We ran AM05+U on orthorhombic NbVO₄ (space group Cmmm) (at 10 GPa) and found that its density of states N(E) averaged over approximately EF ± 0.2 eV is 0.408 states/eV per atom, its degree of spin polarisation around EF is 86.13 % and its maximum atom-resolved spin moment is 1.778 μB.
We ran DFT-PBEsol on orthorhombic RuZrPbSrO₆ (space group Pmmm) (on the lattice of BaSrZrRuO6) and found that its avg. NN distance rNN is 2.164 Å and its average of the 12 shortest interatomic distances from the Pb site is 2.872 Å.
We ran DFT (LDA) on MnFeGe2 (space group P21) and found that its magnetic moment per atom is 0.74 Bohr magnetons per atom.
We ran DFT-PBE on monoclinic sulfur (space group C2/m) and found that its density ρ is 2.619 g/cm³, its avg. NN distance rNN is 2.265 Å, its a is 7.224 Å, its b-axis length is 3.573 Å, its c lattice constant is 4.856 Å and its interaxial angle β in the conventional cell is 103.3 deg. In experiments on S (rhombic α, Fddd), the density is 2.07 g/cm³ (293 K).
We ran PET-OMat-S (machine-learned potential) on orthorhombic Ni₂IrSi₆ (space group Immm) and found that its minimum optical phonon frequency ω_min at the Γ point (imaginary modes negative) is 101.0 1/cm.
When beta-GaInO₃ (at 5 GPa) is calculated with DFT-PBE (remark: doubtful), the reciprocal of the direction-averaged inverse hole effective mass is 1.880 m_0.
We ran revTPSS on hexagonal RuZrSi (space group P6̄2m) and found that its density of states N(E) averaged over approximately EF ± 0.2 eV is 0.454 states/eV per atom.
We ran r2SCAN+D3(BJ) on 2H-tin disulfide (space group P3̄m1) and found that its atomic volume is 23.0 Å^3/atom.
We ran DFT-PBE on rhombohedral barium titanate (at 6 GPa) and found that its atomic volume is 12.8 Å^3/atom. As measured, BaTiO3 (R3m) at ambient pressure has a volume of 12.84 Å³/atom (diffraction).
We ran rev-vdW-DF2 on monoclinic MnSb₂S₄ (space group C2/m) (-0.75% biaxial strain in the (001) plane) and found that its atomic volume is 22.5 Å^3/atom. Experimentally, unstrained MnSb2S4 (Pnma) has a volume of 22.45 Å³/atom (diffraction).
We ran DFT-PBEsol on Li2FeS3 (space group Cm) and found that its atomic volume is 18.3 Å^3/atom.
We ran DFT-PBE on SnGeTe2 (space group C2/m) (+1.5% biaxial strain in the (100) plane) and found that its E(ε) − E(0) is 2.511 meV atom⁻¹ and its mean biaxial stress (tension positive) is 0.856 GPa.